Computed values

When Bi2Se2Te (R-3m) is measured, the volume is 29.43 Å³/atom (diffraction).
Task: estimate the r2SCAN+D3(BJ) result for skippenite (Bi2Se2Te).
Answer: volume 31 Å³ per atom

Experimentally, Ir (Fm-3m) has a volume of 14.15 Å³/atom (diffraction).
Q: What does r2SCAN+rVV10 give for iridium (Ir)?
A: The volume is 14 Å³ per atom.

Task: estimate the GGA-PBE result for B20 cobalt monogermanide [P2_13].
Answer: volume 12 Å³ per atom

Task: estimate the PET-OMat-S (machine-learned potential) result for TaTiSi2 [R-3m].
Answer: volume 17 Å³ per atom

Task: estimate the rVV10 result for MnCl3 [P3212] (remark: not the ground state).
Answer: volume 23 Å³ per atom

Q: What does revPBE give for InGaScAlO6 [Cm]?
A: The volume is 13 Å³ per atom.

Task: estimate the LDA result for HfGeSi4N8 [R3m].
Answer: volume 9 Å³ per atom

Task: estimate the RPBE result for CoAg [P-6m2].
Answer: volume 15 Å³ per atom

Q: What does GGA-PBEsol give for CoPd [R-3m]?
A: The volume is 13 Å³ per atom.

Q: What does GGA-PBEsol give for Co3Ni3Sn4S4 [Cm]?
A: The volume is 15 Å³ per atom.

Q: What does PET-OMat-S (machine-learned potential) give for SrRu2As2 [I4/mmm]?
A: The volume is 20 Å³ per atom.

Task: estimate the SevenNet-0 (machine-learned potential) result for PbSnSe2 [P4/nmm].
Answer: volume 29 Å³ per atom

Q: What does MACE-MPA-0 (machine-learned potential) give for Fe5Co2MnPtNi [Pm]?
A: The volume is 12 Å³ per atom.

Q: What does GGA-PBEsol give for Ga4P3N [Cm] (remark: doubtful: it relaxed to a cell whose proportions differ from the given one's by over 8%)?
A: The volume is 18 Å³ per atom.

Task: estimate the PET-MAD-S 1.6 (machine-learned potential) result for La4CrWO12 [Amm2].
Answer: volume 16 Å³ per atom

Task: estimate the PET-OMAD-S+D3(BJ) (machine-learned potential) result for ZrPtS2Se2 [Pm].
Answer: volume 20 Å³ per atom

Q: What does EAM (force field) give for W2Mo [Fmmm]?
A: The volume is 16 Å³ per atom.

Task: estimate the PET-MAD-S 1.6 (machine-learned potential) result for Ga6AsN5 [P31m].
Answer: volume 13 Å³ per atom

Task: estimate the optB88-vdW result for ZrMo2S6 [Cm].
Answer: volume 20 Å³ per atom

Experimentally, LiNbO3 (R-3) has a volume of 11.26 Å³/atom (diffraction).
Task: estimate the GGA-PBE result for ilmenite-type LN.
Answer: volume 11 Å³ per atom

Q: What does GGA-PBEsol give for ordered In0.5Ga0.5Te [R-3m]?
A: The volume is 27 Å³ per atom.

Q: What does MACE-MPA-0 (machine-learned potential) give for ordered Na0.5Li0.5Ta0.5Nb0.5O3 [R3]?
A: The volume is 12 Å³ per atom.

Q: What does MACE-MPA-0 (machine-learned potential) give for HfNi2Si2 [I4/mmm]?
A: The volume is 14 Å³ per atom.

Q: What does GGA-PBE give for RbSb2S4 [P-1]?
A: The volume is 30 Å³ per atom.

Q: What does GGA-PBE give for C3Si [R3m]?
A: The volume is 8 Å³ per atom.

Q: What does LDA give for KLi4TaO5 [P-1]?
A: The volume is 10 Å³ per atom.

Q: What does MACE-MPA-0 (machine-learned potential) give for HfSn2SiO8 [P-1]?
A: The volume is 10 Å³ per atom.

Task: estimate the MACE-MPA-0 (machine-learned potential) result for Sn2ZrGeSi4O16 [Fmmm].
Answer: volume 10 Å³ per atom

Task: estimate the LDA result for ordered Al0.125Ga0.875As0.5Sb0.5 [P3m1].
Answer: volume 25 Å³ per atom

Q: What does SevenNet-0 (machine-learned potential) give for ordered Ge0.75Si0.25O2 [C2]?
A: The volume is 16 Å³ per atom.

Q: What does PET-OMat-S+D3(BJ) (machine-learned potential) give for WSTe [P6_3mc]?
A: The volume is 21 Å³ per atom.

Q: What does GGA-PBEsol give for ordered Hf0.5Ti0.5Ge [Amm2]?
A: The volume is 17 Å³ per atom.